compound  space group  system  functional  result  measured
RuCo3NiSi10  Imm2  -  r²SCAN  cell length a 3.777 Å; lattice constant b 5.445 Å; c 19.02 Å; crystal density 5.241 g/cm³; average distance from each atom to its closest neighbor 2.305 Å  -
purple gold (AuAl$_{2}$)  -  pressurized to 20 GPa  GGA-PBE  average volume per atom 16.1 Å3/atom  AuAl2 (Fm-3m) at ambient pressure: volume 18.00 Å³/atom (diffraction)
LaRu$_{2}$Ge$_{2}$  I4/mmm  under biaxial strain of -1% in the (110) plane  MACE-MPA-0 (machine-learned potential)  average volume per atom 19.0 Å3/atom  -
ordered Sn$_{0.25}$Si$_{0.75}$C  P$\bar{4}$3m  -1.2% uniaxial strain parallel to [111]  MACE-MPA-0 (machine-learned potential)  average volume per atom 11.7 Å3/atom  -